Q: What does PBEsol+SOC give for Fe5Mn3 (I4/mmm)?
A: The electronic density of states near the Fermi level (within about 0.2 eV) is 1.254 states/eV per atom, the largest local magnetic moment (spin contribution) is 2.406 Bohr magnetons and the maximum absolute m_orb over all atomic sites is 0.058 Bohr magnetons.

Q: What does SevenNet-l3i5 (machine-learned potential) give for hexagonal neptunium(III) chloride (NpCl₃) (P6₃/m)?
A: The cell volume per atom is 26 A^3/atom.
Measurements on NpCl3 (P63/m) find a volume of 25.36 Å³/atom (diffraction).

Task: estimate the DFT-r2SCAN result for tetragonal Mo₃W₄ (I4/mmm) (+2% uniaxial strain along [110]).
Answer: cell volume per atom 16 A^3/atom

Task: estimate the DFT (LDA) result for orthorhombic Mg₃NiO₄ (Cmmm) (remark: doubtful: it includes the strain energy of another functional's geometry).
Answer: formation enthalpy -2.5 eV atom⁻¹

Q: What does PBEsol+DMFT give for hexagonal CuNi₅ (P6̄m2) (+1.5% biaxial strain in the (0001) plane)?
A: The largest lasting magnetic moment of any d shell in the paramagnetic regime is 0.337 Bohr magnetons, the largest equal-time local magnetic moment of any d shell is 1.041 Bohr magnetons and the quasiparticle mass renormalization is 2.312.

Q: What does DFT-r2SCAN give for V2GaS4 (I41/amd) (+1% uniaxial strain along [110])?
A: The magnetization M is 0.0 μB/atom.

Q: What does DFT-r2SCAN give for rhombohedral Ge₇S₅SeTe (R3m)?
A: The cell volume per atom is 22 A^3/atom.

Q: What does DFT-r2SCAN give for tetragonal AgPt₅ (P4/mmm)?
A: The electronic density of states near the Fermi level (within about 0.2 eV) is 1.340 states/eV per atom.

Task: estimate the HISS result for monoclinic In₃O₆Sn₂Ti (C2/c) (remark: doubtful).
Answer: spin polarization ratio near the Fermi energy 10.60 % and largest local magnetic moment (spin contribution) 0.900 Bohr magnetons

Task: estimate the BEEF-vdW result for cubic AsPtS (P2₁3) (on the lattice of PtSbS).
Answer: electronic density of states near the Fermi level (within about 0.4 eV) 0.491 states/eV per atom

Q: What does DFT-HSE06 give for Fe4As3PSe4 (P-1) (P-1 order with 50% unlike pairs)?
A: The formation enthalpy is 0.0 eV atom⁻¹.

Q: What does DFT (LDA) give for Mg3Pt3Al2 (Immm) (remark: doubtful: it includes the strain energy of another functional's geometry)?
A: The formation enthalpy is -0.8 eV atom⁻¹.

Q: What does rev-vdW-DF2 give for trigonal NbS₇SeW₃ (P3m1)?
A: The formation enthalpy is -1.0 eV atom⁻¹.

Q: What does rev-vdW-DF2 give for monoclinic Cl₂CrO₂ (P2₁)?
A: The calculated VBM–CBM gap is 2.1 eV.

Task: estimate the AM05 result for orthorhombic CoCuSe₄Sn (Imma) (+3% biaxial strain in the (001) plane, other dimensions held).
Answer: electronic density of states near the Fermi level (within about 0.4 eV) 0.452 states/eV per atom

Q: What does SevenNet-l3i5 (machine-learned potential) give for monoclinic C₃Cr₂Mo₂ (C2/m) (-1.5% uniaxial strain along [010])?
A: The cell volume per atom is 11 A^3/atom.